Compound	Space group	Case	Functional	Remark	Result	experiment
WTeS	C2/m	sheet, 2 layers	PBE+D3(BJ)	-	electron affinity 3.69 eV	-
Mg2Ni	I4/mcm	(101) surface, 4.0 Å film	LDA	-	mean distance to the nearest neighbour 2.428 Å; distance between the film's outermost nuclei 2.680 Å; shortest distance between two atoms 2.278 Å	-
Si	-	neutral interstitial H atom, 32-atom cell, from the pure elements	PET-OMat-S (machine-learned potential)	-	defect formation energy 1.36 eV	-
orthorhombic GeS	-	isolated sheet, 3 layers	r2SCAN+rVV10	-	electron affinity 3.58 eV	GeS (Pnma): electron affinity = 4.11 eV (photoemission ionisation energy minus band gap)
monoclinic PdSeO3	#11	isolated sheet, 1 layer	LDA	-	ionization energy 5.47 eV	-
monoclinic SrSiN2	#14	-	PBEsol	-	shortest distance between two atoms 1.716 Å	-
trigonal HfZr2S6	#164	(11-20) surface, 9.4 Å film	PBEsol	doubtful: the gap is so narrow that the bands may be crossed or inverted	computed band gap 0.06 eV	-
rhombohedral CaGeSi	#160	-	PBE+D3(BJ)	-	density of states within about 0.2 eV of the Fermi level 0.192 states/eV per atom; mean Fermi velocity 4.264 10⁵ m/s	-
monoclinic RbAgHfTe3	#11	(010) surface, 12.5 Å film	PW91	-	ionization energy 4.71 eV	-
LiMgPdSn-type VFeCoSi	-	-	PET-OMat-S (machine-learned potential)	-	volume 11.3 Å³/atom	-
Hg4Te3Se	P-43m	Sb substituting for Se, 1 in 4	PET-OMAD-S (machine-learned potential)	-	substitution energy 0.87 eV	-
monoclinic HfTiSi2	#11	(110) surface, 9.0 Å film	PW91	doubtful: it includes the strain energy of another functional's geometry	surface energy 2.11 J/m2	-
BaSrPd4As4	C2/m	neutral As vacancy (site 2 of 2), 30-atom cell, from the pure elements	r²SCAN	doubtful: it includes the strain energy of another functional's geometry	defect formation energy 1.44 eV	-
Na2AgIn3S6	C2/m	-	r2SCAN+D4	-	energy of formation -0.99 eV/atom	-
C54 TiSi2	Fddd	(001) surface, 8.6 Å film	LDA	-	surface energy 2.28 J/m2	-
orthorhombic Ta3CN2	#38	(010) surface, 18.5 Å film	PBE	-	surface energy 3.03 J/m2	-
chalcopyrite AgInTe2	-	neutral Te-on-In antisite, 32-atom cell, from the pure elements	r2SCAN+D4	doubtful: it includes the strain energy of another functional's geometry	defect formation energy 2.83 eV	-
tetragonal LaYN2	#123	-	PBEsol	doubtful: it includes the strain energy of another functional's geometry	energy of mixing from LaN and YN in the Fm-3m structure 86.23 meV/atom	-
alpha-WSi2	-	(101) surface, 14.9 Å film	AM05	-	work function 4.92 eV	WSi2 (I4/mmm): work function = 4.62 eV
monoclinic Al2TaNbO8	#8	-	MACE-MPA-0+D3(BJ) (machine-learned potential)	-	shear modulus (Hill average) 73.60 GPa; Young's modulus (Hill average) 193.3 GPa; Poisson's ratio (Hill average) 0.314; longitudinal speed of sound in a polycrystal 7.197 km/s; transverse speed of sound in a polycrystal 3.751 km/s; elastic Debye temperature 544.9 K	-
hexagonal BaAu2	#191	(11-20) surface, 7.2 Å film	PBEsol	-	mean distance to the nearest neighbour 2.940 Å; distance between the film's outermost nuclei 4.703 Å; shortest distance between two atoms 2.730 Å	-
orthorhombic B6P4SbAs	#21	-	PBEsol	doubtful	mean electronic relative permittivity 10.01; long-wavelength refractive index (mean over directions) 3.163	-
monoclinic BeHg3Zn2S6	#8	-	PBEsol	-	shear modulus (Hill average) 22.61 GPa; Young's modulus (Hill average) 61.02 GPa; Poisson's ratio (Hill average) 0.349	-
orthorhombic AuPTeI	#26	-	PBEsol	-	energy of formation -0.05 eV/atom	-